Computed values

## MgGeO2 (space group C2/m, monoclinic)
rev-vdW-DF2 results
unit-cell parameter a: 4.325 Å
b-axis lattice constant: 4.233 Å
unit cell dimension c: 10.66 Å
theoretical density: 4.388 g cm⁻³
mean nearest-neighbour distance: 2.043 Å
β (conventional cell): 91.88 °

## L10 PtFe (space group P4/mmm), at 6 GPa
DFT (PBEsol) results
unit-cell parameter a: 3.144 Å
unit cell dimension c: 2.677 Å
theoretical density: 15.75 g cm⁻³
mean nearest-neighbour distance: 2.595 Å
minimum first-shell coordination distance d_min of Fe: 2.595 Å
largest Fe–ligand distance in the first coordination shell: 2.677 Å
expt.: PtFe (CuAu type (L1_0), P4/mmm) at ambient pressure: a = 2.719, c = 3.722 Å (primitive tetragonal cell, c/a = 1.369); PtFe (tetraferroplatinum, P4/mmm) at ambient pressure: density = 15.07 g/cm³

## InGaO3 (space group R3c, rhombohedral), on the lattice of ScGaO3
DFT (PBEsol) results
mean nearest-neighbour distance: 1.954 Å
⟨d⟩ from the In site to its 6 NNs: 2.163 Å

## LiLa2RuO6 (space group P21/c, monoclinic), +1.5% biaxial strain in the (100) plane
DFT (PBE) results
remark: not the ground state
unit-cell parameter a: 5.546 Å
b-axis lattice constant: 5.864 Å
unit cell dimension c: 9.759 Å
theoretical density: 6.217 g cm⁻³
mean nearest-neighbour distance: 2.079 Å
minimum first-shell coordination distance d_min of Ru: 1.973 Å
expt.: LiLa2RuO6 (P21/c): a = 5.553, b = 5.601 Å (295 K, powder X-ray diffraction, on the paper's own axes)

## Na2TaNbO6 (space group R3)
SevenNet-0 (machine-learned potential) results
c44: 40.49 GPa
Poisson's ratio (Voigt–Reuss–Hill average): 0.299
polycrystalline longitudinal sound velocity: 5.679 km s⁻¹
shear sound speed (polycrystalline): 3.038 km s⁻¹
Debye temperature from elastic wave velocities: 436.6 K

## TaRuCoAl (space group P4mm, tetragonal), at 2 GPa
DFT (PBE) results
V/N: 14 Å^3/atom

## TlCdVF6 (space group P42nm, tetragonal)
r2SCAN meta-GGA results
net magnetization: 0.2 μ_B/atom

## rock-salt LaSb (space group Fm-3m), +1% biaxial strain in the (001) plane
revPBE+D3(BJ)-ATM results
remark: doubtful
average DOS within approximately ±0.2 eV of the Fermi level: 0.139 states/eV per atom